With r2SCANh, we obtain for tetragonal spinel ZnMn2O4 (remark: without LO-TO splitting) a highest-frequency Γ mode without LO–TO splitting of 693 cm-1. Measurements on it find a highest zone-centre phonon of 679 cm⁻¹ (tetragonal spinel, ceramic, 300 K, micro-Raman scattering).
Calculations on Ba3Bi2TeO9 in P-3c1 with revTPSS yield a lattice constant a of 6.216 angstrom and a unit-cell edge length c of 14.809 angstrom. In the lab, Ba3Bi2TeO9 (P-3c1) shows a = 6.183, c = 14.864 Å (diffraction).
Calculations on ReCl3 in R-3m with B3LYP (remark: it relaxed far from the starting structure) yield a volume per atom of 47.6 A^3/atom. As measured, it has a volume of 26.13 Å³/atom (diffraction).
With r2SCAN+D4, we obtain for Cr2SiO4 in #70 a lattice constant a of 5.676 angstrom, a cell length b of 9.532 angstrom and a unit-cell edge length c of 11.095 angstrom. In the lab, it shows a = 5.701, b = 9.585, c = 11.165 Å (diffraction, on the paper's own axes).